Calculated properties

Task: estimate the r2SCAN result for InTaN2 (space group Pbca).
Answer: total magnetic moment per atom 0.00 μB per atom

Task: estimate the r²SCAN+rVV10 result for Cs2Mg2CdS4 (space group Ibam).
Answer: ΔEf -1.45 eV atom⁻¹

Q: What does PBEsol give for Mo5ReSi2 (space group P4mm)?
A: The V/N is 14.4 Å³ per atom.

Task: estimate the r2SCAN result for Pd3Cu2 (space group I4/mmm).
Answer: crystal density 10.90 g/cm³, decomposition energy ΔEd (compound minus competing phases) 5 meV/atom, atomization energy per atom 4.11 eV atom⁻¹ and electronic density of states at the Fermi level N(EF) 0.63 per eV per atom

Q: What does r2SCAN give for ZnBe4O5 (space group I-4)?
A: The shear elastic modulus is 124 GPa and the Young's modulus is 310 GPa.

Task: estimate the r2SCAN result for the (-1 1 1) facet of Cs4Li4Cu2Ga2Se5S3 (space group P1).
Answer: E_surf 0.35 J/m2

Q: What does r²SCAN+rVV10 give for Mg5Zn2As2Te4 (space group P-3m1)?
A: The shear elastic modulus is 29 GPa and the Young's modulus is 75 GPa.

Task: estimate the an estimate of Ce³⁺'s light (PBEsol ΔSCF and a learned potential's force constants, scaled to measurement) result for Ba4Mg(CN2)4F2 (space group P21/c).
Answer: estimated photon energy of 5d → 4f emission from trivalent cerium 3.47 eV

Task: estimate the r²SCAN0 result for Al2HfO5 (space group Cmcm).
Answer: V/N 10.9 Å³ per atom

Q: What does r²SCAN+rVV10 give for BaTa2S4 (space group Pbcm)?
A: The V/N is 21.9 Å³ per atom.

Q: What does G0W0@r²SCAN give for Na4(BH4)3Br (space group P2/c)?
A: The one-shot GW band gap is 9.14 eV.

Q: What does HSE06+D3 give for LiMg2Cd2AlTe6 (space group C2)?
A: The ΔEf is -0.74 eV atom⁻¹.

Task: estimate the r²SCAN, against HSE06's band edges result for P_S in CdGa2S4 (cadmium thiogallate) (space group C2).
Answer: donor energy level below the bottom of the conduction band 2.09 eV, acceptor level above the VBM 1.32 eV, deepest defect level measured from the nearest band edge 1.32 eV, defect-related photoluminescence (PL) peak energy 1.04 eV and defect capture barrier Eb (classical) 0.48 eV

Task: estimate the r2SCAN result for MgGa2SnN4 (space group I-4).
Answer: incompressibility 164 GPa

Task: estimate the r²SCANh result for NaDyCu6O8 (space group Pm-3) (remark: 4f moments left out).
Answer: largest local moment 0.64 Bohr magnetons, saturation magnetization 0.00 T and magnetic energy difference ΔE = E_other − EFM (lowest-energy other order) -59 meV per magnetic atom

Q: What does r2SCAN give for LiBaMgAlSiN4 (space group I-4)?
A: The theoretical minimum direct band gap is 2.17 eV.

Task: estimate the r2SCAN result for BiHf17Sn6O48 (space group C2).
Answer: crystal density 8.89 g/cm³, decomposition energy ΔEd (compound minus competing phases) 43 meV/atom and atomization energy per atom 6.86 eV atom⁻¹

Task: estimate the a learned potential, on a structure that the potential relaxed and DFT didn't result for BaZr2RuS (space group P4/nmm).
Answer: volume after relaxation with a machine-learning interatomic potential instead of DFT 25.49 Å³ per atom, energy of formation ΔEf from a machine-learned interatomic potential at the geometry optimized with that potential rather than DFT -0.906 eV atom⁻¹ and MLIP energy above competing phases (MLIP-relaxed structure, no DFT relaxation) 360 meV/atom

Q: What does r2SCAN give for ZnTa2N4 (space group Fd-3m)?
A: The V/N is 11.9 Å³ per atom.

Q: What does band alignment in G0W0 (on r²SCAN's bands) give for the (1 0 1) facet of Rb2LiPtF5 (space group P4/mmm) (remark: about 1.6 eV more on a face of like energy)?
A: The G₀W₀ ionization energy (IE) of the lowest-energy facet is 6.61 eV and the G0W0 electron affinity is 0.43 eV.

Q: What does r²SCAN+D4 give for LiH2AsO4 (lithium dihydrogen arsenate) (space group C2/c)?
A: The shear elastic modulus is 39 GPa and the Young's modulus is 98 GPa.

Task: estimate the r²SCAN+rVV10 result for Na3AlTe3 (space group P21/c).
Answer: crystal density 3.72 g/cm³, decomposition energy ΔEd (compound minus competing phases) -20 meV/atom and atomization energy per atom 3.05 eV atom⁻¹

Q: What does r2SCAN give for the (001) surface of Hf2TiO6 (space group P21/c)?
A: The E_surf is 1.35 J/m2.

Q: What does DD-RSH-CAM with spin-orbit coupling give for HgCd2Se2S (space group Cmc21)?
A: The theoretical band gap Eg is 1.50 eV.

Q: What does r2SCAN give for Pd2AlGe (space group P21/m)?
A: The ΔEf is -0.58 eV atom⁻¹.

Q: What does r2SCAN give for KNaUSiO6 (space group P42/m)?
A: The incompressibility is 73 GPa.

Q: What does derived from HSE06, and from the study of doping limits (r²SCAN+rVV10, against HSE06's band edges) give for K9Sb3H5F (space group P4mm)?
A: The doping-limit window width is 1.11 eV.

Task: estimate the r2SCAN result for Cu6Al19Se32 (space group Cm) (remark: the magnetic order is undecided).
Answer: largest local moment 0.09 Bohr magnetons, saturation magnetization 0.01 T and Fermi-level spin polarization magnitude 50 %

Task: estimate the r²SCAN+rVV10 result for perovskite YGaO3.
Answer: crystal density 6.30 g/cm³, decomposition energy ΔEd (compound minus competing phases) 16 meV/atom and atomization energy per atom 6.26 eV atom⁻¹

Task: estimate the r²SCAN+rVV10 result for iridarsenite (iridium diarsenide) (space group P21/c).
Answer: ΔEf -0.57 eV atom⁻¹

Task: estimate the HSE06 result for GeSi9 (space group C2221).
Answer: theoretical minimum direct band gap 2.29 eV and bandgap calculated with spin–orbit coupling (SOC) 1.81 eV

Task: estimate the r²SCAN+rVV10 result for Sr6Ga2As2Se5 (space group R-3m).
Answer: incompressibility 50 GPa